platinous sulfide (#84)
functional: GGA-PBE
calculated band gap: 0.2 eV
measured: PtS (tetragonal, B17, P42/mmc): optical gap = 0.8 eV (polycrystal)

ordered Cd0.6Zn0.4Se (#160)
functional: WC
calculated band gap: 0.6 eV
measured: Cd0.6Zn0.4Se (alloy, hexagonal wurtzite, P63mc): band gap = 2.2 eV (film, 300 K, optical transmission)

InGaAl2N4 (P-42m), at 7.5 GPa
functional: GGA-PBE
calculated band gap: 2.0 eV

InGa5Al2N8 (#119)
functional: HSE06@PBE
calculated band gap: 3.0 eV

CoNi2Si6 (#164), biaxial ε∥ = +0.75%, (0001) plane
functional: TPSS
calculated band gap: 0.0 eV

WS2 (P63/mmc), +4.5% biaxial strain in the (0001) plane, other dimensions held
functional: TASK
calculated band gap: 0.5 eV
measured: unstrained WS2 (P63/mmc): band gap = 1.4 eV (indirect, bulk)

ordered Ge0.7Si0.3 (#160)
functional: GGA-PBEsol
calculated band gap: 0.4 eV

bismuth antimonate (#2), P = 5 GPa
functional: HSE06@PBE
calculated band gap: 3.4 eV

rock-salt caesium chloride, P = 1.5 GPa
functional: DFT-LDA
calculated band gap: 4.8 eV
measured: CsCl (Pm-3m) at ambient pressure: band gap = 8.3 eV

ordered Sn0.5Ge0.5Se (#36), biaxial ε∥ = +1.6%, (100) plane
functional: HSE06@PBE
calculated band gap: 0.5 eV

Sc2TaVO8 (#82), biaxial ε∥ = -1.5%, (001) plane
functional: r²SCAN
calculated band gap: 2.8 eV

gallium monophosphide (#166)
functional: r²SCAN+D3(BJ)
calculated band gap: 1.1 eV
measured: GaP (zincblende, F-43m): band gap = 2.27 eV (300 K)